compound; space group; case; theory; remark; electron effective mass [electron masses]; measured
Ti2HfPb3O9; Cmmm, No. 65; at 8 GPa; LDA; -; 0.65; -
Zn4GeSiO8; I-4; +1% uniaxial strain along [110]; r2SCAN; -; 0.32; -
IGZO (InGaZnO4); R3m, No. 160; +2% biaxial strain in the (0001) plane, other dimensions held; PBEsol; -; 0.17; unstrained InGaZnO4 (R-3m): electron mass = 0.2 m_e (Seebeck coefficient against carrier density)
HfGeSiO6; P2, No. 3; -; r2SCAN; -; 0.61; -
ordered Sn0.5Si0.5O2; P2_1, No. 4; -; PBEsol; -; 0.59; -
1:2 ordered perovskite barium magnesium niobate; -; at 7.5 GPa; PBEsol; -; 0.69; -
Zr2SrPbO6; P4/mmm, No. 123; -; PBE; doubtful; 0.81; -
gamma-SnF2; P41212; -; PBEsol; -; 0.66; -